Simulation summary

VSe2, Nb substituting for V in a sheet, under +1.5% of biaxial strain in its plane, 25% Nb | RPBE (remark: not the ground state; doubtful) | work function Φ: 4.81 eV
B6C3SeS2, Te substituting for S in a sheet, 1 in 6 | PBEsol (remark: doubtful) | electron affinity χ: 3.79 eV
Y2Sc2InN5 (R3m), neutral Sc-on-Y antisite (site 1 of 2), 30-atom cell | HSE06 | computed largest spacing between adjacent energy levels near the Fermi level: 1.595 eV | computed energy gap between occupied and unoccupied states: 1.595 eV
rhombohedral PdPtSTe (R3m, no. 160) | LDA | density of electronic states g(E) within roughly 0.2 eV on either side of the Fermi level: 0.556 states/eV per atom | avg. Fermi velocity vF: 6.200 10⁵ m/s
delta-Pd₂Al₃ (P3̄m1, no. 164), Ga-on-Al substitution (6-fold site), 1 in 18 | r2SCAN | cell parameter a: 4.205 Å | c lattice constant: 5.192 Å | average distance from the impurity site to the 6 nearest atoms: 2.568 Å | relative change in mean atomic volume: 0.106 %
orthorhombic ordered W₀.₅Mo₀.₅ (Imma, no. 74), (0 0 1) facet, 4.4 Å film | r2SCAN | average distance from each atom to its closest neighbor: 2.577 Å | extent of the slab's atomic coordinates along the surface normal: 2.136 Å | separation of the closest pair of atoms: 2.577 Å
orthorhombic Al₂Cu (Pmmm, no. 47), neutral missing Al atom (next to 8 Al and 4 Cu), 36-atom cell | PBEsol | mean radial shift ⟨Δr⟩ of the defect's first neighbours (negative if inward): -0.059 Å | max. displacement of host atoms: 0.223 Å
monoclinic ordered Ga₀.₃₇₅Al₀.₆₂₅As (Cm, no. 8) | PBE+D3 | electron effective mass m*: 0.09 m₀
rhombohedral Sr₂Hf₇O₁₆ (R3̄, no. 148) | PBE | cell parameter a: 6.403 Å | c lattice constant: 26.77 Å
trigonal stannic oxide (P3₂21, no. 154), (0001) facet, 10.4 Å film | HSE06 | electron affinity χ: 5.13 eV [measured: SnO2 (P42/mnm): electron affinity = 4.8 eV]
zinc blende ZnS (F4̄3m, no. 216), (1 1 0) facet, 7.7 Å film | LDA | electron affinity χ: 4.08 eV [measured: electron affinity = 3.8 eV ((110) face, photoemission ionisation energy minus band gap)]
hexagonal Mg₄PBr₅ (P6̄2m, no. 189), (101̄0) facet, 20.4 Å film | r2SCAN | average distance from each atom to its closest neighbor: 2.547 Å | extent of the slab's atomic coordinates along the surface normal: 18.40 Å | separation of the closest pair of atoms: 2.412 Å
tetragonal tantalum tetratelluride (P4/mcc, no. 124), (1 0 0) facet, 19.9 Å film | PET-MAD-S 1.6 (machine-learned potential) | surface energy per unit area: 0.05 J m⁻²
monoclinic YAl₃P₂N₂ (Cm, no. 8) | vdW-DF-C09 | electron effective mass m*: 0.36 m₀
rhombohedral ScGaIn₂O₆ (R3, no. 146) | SevenNet-l3i5 (machine-learned potential) | polycrystalline shear modulus in the Voigt-Reuss-Hill approximation: 65.47 GPa | VRH-averaged elastic modulus E: 173.5 GPa | elastic constant C11: 278.9 GPa | elastic constant C12: 142.7 GPa | elastic constant C13: 108.4 GPa | elastic constant C33: 226.0 GPa
orthorhombic RuIr₃Si₈ (Cmmm, no. 65) | MACE-MPA-0 (machine-learned potential) | polycrystalline shear modulus in the Voigt-Reuss-Hill approximation: 22.80 GPa | VRH-averaged elastic modulus E: 65.67 GPa | highest zone-center phonon frequency of the computed cell: 364.1 cm⁻¹
hexagonal close-packed aluminum, (101̄0) facet, 9.8 Å film | PBE (remark: doubtful: it includes the strain energy of another functional's geometry) | surface energy per unit area: 0.82 J m⁻² [measured: Al (Fm-3m): mean surface energy = 0.98 J/m² (crystal-vapor)]
tetragonal WGeSi (I4mm, no. 107), Nb-on-W substitution, 1 in 9 | PBE | density of electronic states g(E) within roughly 0.4 eV on either side of the Fermi level: 0.227 states/eV per atom
trigonal Mg₆SeTe₅ (P3̄m1, no. 164), (101̄0) facet, 10.7 Å film | revPBE (remark: doubtful: the gap is so narrow that the bands may be crossed or inverted) | computed bandgap: 0.14 eV
tetragonal ordered Ga₀.₅Al₀.₅Sb (P4̄m2, no. 115), Zn-on-Ga substitution, 1 in 8 | LDA | cell parameter a: 4.304 Å | c lattice constant: 6.089 Å | average distance from the impurity site to the 4 nearest atoms: 2.586 Å | relative change in mean atomic volume: -0.394 %
trigonal Sc₂InN₃ (P3̄m1, no. 164) | MACE-MPA-0 (machine-learned potential) | atomic volume: 12.0 Å³/atom
tetragonal Be₂SiGeAs₄ (I4̄, no. 82), neutral missing As atom, 32-atom cell | PBE (remark: doubtful) | net μ_spin per cell: 0.926 Bohr magnetons
Sc3Ga2N5 (C2/m), (100) surface, 7.0 Å film | SevenNet-0 (machine-learned potential) | surface energy per unit area: 1.30 J m⁻²
orthorhombic ordered Zr₀.₅Ti₀.₅Si (Pmn2₁, no. 31) | PET-OMat-S (machine-learned potential) | ΔHf: -0.84 eV per atom
trigonal TiZrS₂Se₂ (P3̄m1, no. 164), neutral missing Zr atom, 24-atom cell, from the pure elements | LDA (remark: doubtful: it includes the strain energy of another functional's geometry) | formation energy E_f: 7.40 eV
NaCuAs (P63/mmc), neutral Cu vacancy, 24-atom cell, from the pure elements | SevenNet-0 (machine-learned potential) | formation energy E_f: 1.00 eV
orthorhombic In₂GaAs₂Sb (Imm2, no. 44), (0 1 0) facet, 19.3 Å film | r2SCAN | average distance from each atom to its closest neighbor: 2.557 Å | extent of the slab's atomic coordinates along the surface normal: 17.54 Å | separation of the closest pair of atoms: 2.461 Å
monoclinic InGa₅Se₆ (Cm, no. 8) | PBE+D3(BJ) | computed bandgap: 0.66 eV
Cs6O2ICl (P-6m2), (11-20) surface, 16.2 Å film | LDA (remark: doubtful: it includes the strain energy of another functional's geometry) | surface energy per unit area: 0.13 J m⁻²
TlInS2-II (R-3m), (11-20) surface, 3.8 Å film | WC | electron affinity χ: 4.10 eV
tetragonal ordered Hf₀.₂Zr₀.₈N (I4/m, no. 87), Cl-on-N substitution (next to 2 Hf and 4 Zr), 1 in 20 | PW91 (remark: doubtful: it includes the strain energy of another functional's geometry) | substitutional energy: 4.48 eV
monoclinic Bi₃SbTe₆ (Cm, no. 8), 2D form, 1 layer | HSE06 | electron affinity χ: 4.19 eV